triclinic C12H24N2S2 (space group #2) (at 3 GPa) was studied in evGW0@r2SCAN, where its calculated band-gap energy equals 4.42 eV.

Co4Cu3Al (space group Cm) was studied in MACE-MPA-0 (machine-learned potential), where its incompressibility equals 151 GPa.

Within HISS, trigonal Cl1 La1 Ni1 O6 (space group #149) (remark: not the ground state; without LO-TO splitting) is found to have a top zone-centre optical mode of 788 cm-1.

Within LAK, trigonal Ca1 H6 Mg1 Sr1 (space group #156) is found to have a formation enthalpy of -0.50 eV/atom.

Within DD-PBE0, hexachlorobenzene (C6Cl6) (+1% biaxial strain in the (100) plane) is found to have a calculated band-gap energy of 6.14 eV.

trigonal Cd1 Ge2 S2 Te1 (space group #164) was studied in MACE-MPA-0 (machine-learned potential), where its elastic tensor component C44 equals 36.99 GPa, its Poisson's ratio from the Hill-averaged bulk and shear moduli equals 0.309, its polycrystalline longitudinal sound velocity equals 4.253 km s⁻¹, its aggregate shear-wave velocity V_S equals 2.235 km s⁻¹ and its Debye temperature from elastic constants equals 262.4 K.

A-type Eu2O3 was studied in TM, where its calculated band-gap energy equals 0.00 eV. As measured, Eu2O3 (cubic, Ia-3) has a band gap of 4.9 eV (powder, O K-edge XANES and K-alpha XES).

monoclinic Ag7 Ni3 (space group #12) was studied in EAM (force field), where its incompressibility equals 118 GPa.

Within GFN1-xTB (tight binding), monoclinic As2 In3 P1 (space group #6) (Pm order with 50% unlike pairs) is found to have a total energy with respect to the Pm configuration with 44% unlike-atom pairs of -1.386 meV atom⁻¹.

hexagonal Bi2 In1 (space group #191) (+0.8% uniaxial strain along [1-100]) was studied in SCAN (remark: doubtful), where its average Fermi velocity equals 10.63 10⁵ m/s.

hexagonal Al2 N1 Sn1 (space group #194) was studied in SG4, where its volume equals 15.0 Å³/atom.

Within r²SCAN, tetragonal Fe1 Pd1 Sb1 (space group #129) (spins up-down-up-down) is found to have a magnetization M of 0.00 μB per atom.

Within r²SCAN, orthorhombic Co5 Ir1 Sc6 (space group #65) is found to have a DOS near E_F (about ±0.4 eV) of 0.475 states/eV per atom, a spin polarization near the Fermi level of -11.40 % and a max. atomic spin moment m_s of 1.142 μB.

Within LDA, monoclinic Br2 Cl2 In2 Pb1 (space group #12) (+2.4% biaxial strain in the (001) plane, other dimensions held) is found to have a hole conductivity effective mass (directional harmonic mean) of 0.829 mₑ.

cubic In1 O6 Sn2 Ta1 (space group #225) was studied in r²SCAN, where its calculated smallest direct gap equals 2.295 eV.

Within PBEsol, cubic Al1 Au2 Mg1 (space group #225) is found to have an incompressibility of 116 GPa.

hexagonal Ga1 In1 O3 (space group #169) (-3% uniaxial strain along [0001]) was studied in r²SCAN, where its average electron effective mass equals 0.33 mₑ.

monoclinic C10H10Br2O2 (space group #9) was studied in HSE06+D3, where its shortest C–X distance (X in the first shell) equals 1.085 Å and its maximum distance from C to its first-shell neighbors equals 1.505 Å.

Within DD-RSH-CAM, rhombohedral F (space group #166) (at 4 GPa) is found to have a calculated band-gap energy of 12.38 eV.

Within LDA, tetragonal Ag1 As2 Ga3 Te2 (space group #115) (remark: doubtful: it includes the strain energy of another functional's geometry) is found to have a formation enthalpy of -0.23 eV/atom.

triclinic C28H12F4N4O2S2 (space group #2) (at 2 GPa) was studied in HSEsol (remark: doubtful), where its hole conductivity effective mass (directional harmonic mean) equals 1.357 mₑ.

tetragonal Ca1 Cr1 Rh2 (space group #123) (at 9 GPa) was studied in LDA, where its DOS near E_F (about ±0.2 eV) equals 1.151 states/eV per atom, its average Fermi velocity equals 2.507 10⁵ m/s, its max. atomic spin moment m_s equals 0.000 μB and its spin polarization near the Fermi level equals 22.38 %.

Within rev-vdW-DF2, monoclinic Au1 Cl3 (space group #14) is found to have a volume of 26.3 Å³/atom. Measurements on Au1 Cl3 (P21/c) find a volume of 26.81 Å³/atom (diffraction).

austenite (Fe) (-1.5% uniaxial strain along [110]) was studied in HSE06, where its DOS near E_F (about ±0.2 eV) equals 0.480 states/eV per atom, its spin polarization near the Fermi level equals -56.25 % and its max. atomic spin moment m_s equals 2.996 μB. In the lab, unstrained Fe (γ (fcc), Fm-3m) shows an ordered moment of 0.7 μB (for Fe, approximate, metastable γ-Fe at low temperature).